orthorhombic SmAlO3; r2SCAN+rVV10 (remark: 4f levels left out); theoretical VBM–CBM gap 5.07 eV
Cr2N (P-31m); revTPSS; theoretical VBM–CBM gap 0.00 eV [measured: band gap = 0 eV (metallic, no gap)]
CuB2O4 (I-42d); PBE0; theoretical VBM–CBM gap 4.57 eV [measured: optical gap = 3.8 eV (onset of charge-transfer absorption; weaker crystal-field absorption at 1.35-2.5 eV)]
antifluorite Mg2Sn (Fm-3m); r2SCAN0; theoretical VBM–CBM gap 1.03 eV [measured: band gap = 0.33 eV (C1)]
tetragonal CsAuCl3 perovskite (I4/mmm); SCAN; theoretical VBM–CBM gap 0.93 eV
alpha-MnS (Fm-3m), on the r2SCAN structure; G₀W₀@r2SCAN with spin-orbit coupling; theoretical VBM–CBM gap 2.87 eV
Bi7O5F11 (C2), on the r2SCAN structure; G₀W₀@r2SCAN; theoretical VBM–CBM gap 6.02 eV [measured: band gap = 4.05 eV (UV-vis diffuse reflectance)]
LaCuOSe (P4/nmm), on the r2SCAN structure; DD-r2SCANH with spin-orbit coupling; theoretical VBM–CBM gap 2.80 eV [measured: band gap = 2.8 eV (direct)]